[DFT (PBEsol)] Ag2 Mn1 Rh5 (space group I4/mmm, no. 139) (remark: not the ground state): transverse sound velocity v_t of the polycrystalline aggregate = 2.890 km/s, Debye temperature from elastic constants = 398.1 K
[PET-OMat-S (machine-learned potential)] B1 In1 Ir2 (space group Cmcm, no. 63): Hill shear modulus = 39.79 GPa, VRH Young's modulus = 112.1 GPa, VRH Poisson's ratio = 0.409, isotropic aggregate V_P = 4.143 km/s, transverse sound velocity v_t of the polycrystalline aggregate = 1.626 km/s, Debye temperature from elastic constants = 227.3 K
[HSE06 hybrid DFT] Bi1 Cu3 Te4 (space group C2/m, no. 12): density of electronic states g(E) within roughly 0.2 eV on either side of the Fermi level = 0.303 states/eV per atom
[r2SCAN meta-GGA] Rh1 Ti2 (space group I4/mmm, no. 139), external pressure of 5 GPa: unit-cell edge length a = 3.024 Å, lattice parameter c = 9.703 Å, volumetric mass density = 7.434 g/cm³, average nearest-neighbor distance ⟨d_NN⟩ = 2.654 Å, shortest center-to-vertex distance in the Ti coordination polyhedron = 2.654 Å, longest center-to-vertex distance in the Ti coordination polyhedron = 3.279 Å [expt.: Rh1 Ti2 (MoSi2 type, I4/mmm) at ambient pressure: a = 3.078, c = 9.882 Å; Rh1 Ti2 (phase not stated) at ambient pressure: density = 6.76 g/cm³]
[DFT (PBEsol)] MgLa2SiSe6 (space group R-3) (remark: without LO-TO splitting): highest optical phonon frequency at Γ = 326 cm-1
[DFT (PBEsol)] Cu1 P1 Pt1 S2 (space group Cmc2₁, no. 36): mean atomic volume = 16.2 Å³/atom
[r2SCAN meta-GGA] Ni4 Pt1 Ti5 (space group P4/mmm, no. 123): density of electronic states g(E) within roughly 0.2 eV on either side of the Fermi level = 1.178 states/eV per atom
[r2SCAN meta-GGA] Cu2 O3 Sr1 (space group Cmmm, no. 65), +1.5% uniaxial deformation along [001]: mean atomic volume = 13.4 Å³/atom
[vdW-DF3-opt2] Ni1 Te4 Y5 (space group I4/m, no. 87): density of electronic states g(E) within roughly 0.2 eV on either side of the Fermi level = 0.765 states/eV per atom
[r2SCAN meta-GGA] Co1 Pt7 (space group Fm3̄m, no. 225), +2% biaxial (001) strain at constant perpendicular cell length (remark: doubtful): magnetic moment = 0.56 μB per atom
[HSE12] C1 La1 Os2 Zn2 (space group P4/mmm, no. 123): theoretical E_gap = 0.00 eV
[r2SCAN meta-GGA] Nb1 Ni3 Ti2 (space group Amm2, no. 38) (remark: doubtful: it includes the strain energy of another functional's geometry): enthalpy of formation = -0.02 eV atom⁻¹
[PET-OMat-S (machine-learned potential)] Sc3Au2Hg (space group P4/mmm) (remark: without LO-TO splitting): highest optical phonon frequency at Γ = 218 cm-1
[SCAN] Cr1 Ta2 (space group I4/mmm, no. 139): mean atomic volume = 15.5 Å³/atom
[DFT-LDA] Cu1 S2 Sr1 (space group P4/mmm, no. 123): density of electronic states g(E) within roughly 0.2 eV on either side of the Fermi level = 0.301 states/eV per atom, mean Fermi speed = 6.506 10⁵ m/s
[r2SCAN meta-GGA] HfTa2Ge2 (space group P4/mbm), +2% uniaxial strain along [110]: density of electronic states g(E) within roughly 0.2 eV on either side of the Fermi level = 0.249 states/eV per atom, E_strain = 5.233 meV per atom, applied uniaxial stress (σ > 0 for tension) = 4.755 GPa
[r2SCAN meta-GGA] L12-ordered CoNi₃ (remark: doubtful: the run may have ended in a false, metastable or unconverged electronic or spin state): magnetic moment = 1.05 μB per atom [expt.: CoNi3 (Fm-3m): saturation moment per atom = 0.9 μB (extrapolated to 0 K and infinite field, magnetic induction)]
[DFT (PBEsol)] C1 Co1 La2 Mg1 (space group P4/mmm, no. 123): mean atomic volume = 21.1 Å³/atom
[r2SCAN meta-GGA] Au3 Ca2 In2 Pd1 (space group P3m1, no. 156): density of electronic states g(E) within roughly 0.2 eV on either side of the Fermi level = 0.454 states/eV per atom, Hill shear modulus = 28.33 GPa, VRH Young's modulus = 75.82 GPa, elastic constant C11 = 127.7 GPa, elastic constant C12 = 75.44 GPa, elastic constant C13 = 50.41 GPa
[rev-vdW-DF2] Cl2 O2 Pb2 Zn1 (space group C2/m, no. 12), (001) in-plane biaxial strain of +1.5%: mean atomic volume = 20.4 Å³/atom
[DFT (PBEsol)] NaLaZr2O6 (space group R3): enthalpy of formation = -3.26 eV atom⁻¹
[optB86b-vdW] C1 Pb2 (space group Fm3̄m, no. 225): mean atomic volume = 23.3 Å³/atom
[DFT (PBEsol)] Al4 Co1 Ni2 W1 (space group P4/mmm, no. 123): enthalpy of formation = -0.34 eV atom⁻¹
[optB88-vdW] As4 Se7 Sn1 (space group P3̄m1, no. 164), with the lattice vectors of SnSb₄Se₇ (remark: doubtful: so small a gap may close between the k-points): theoretical E_gap = 0.03 eV
[r2SCAN meta-GGA] Ag3BiSe4 (space group Pmm2): mean atomic volume = 28.4 Å³/atom
[rev-vdW-DF2] C1 Cu1 N1 O1 (space group Cmcm, no. 63), external pressure of 8 GPa: average electron effective mass = 0.52 mₑ
[BLYP] Mn1 Sn1 Te4 Tl2 (space group I4̄2m, no. 121), (001) in-plane biaxial strain of -1%: theoretical E_gap = 0.49 eV
[HSE06 hybrid DFT] Na2 Se3 Si1 (space group Cmc2₁, no. 36), (001) in-plane biaxial strain of -0.5%: theoretical E_gap = 3.23 eV
[HSE06 hybrid DFT] Cd3 S3 Se1 Sn1 (space group P4/mmm, no. 123): density of electronic states g(E) within roughly 0.2 eV on either side of the Fermi level = 0.101 states/eV per atom
[PBE0@PBE] Al1 In1 P2 (space group P4̄m2, no. 115), external pressure of 2 GPa: theoretical lowest direct band-gap energy E_dir = 3.148 eV [expt.: Al0.5In0.5P (alloy, F-43m): smallest direct gap = 2.69 eV (film, 5 K)]
[r2SCAN+D3(BJ)] C23H25NO4 (space group P-1), at 1 GPa: theoretical E_gap = 1.98 eV
[r2SCAN+D3(BJ)] H2MgF4 (space group C2/m): mean atomic volume = 8.8 Å³/atom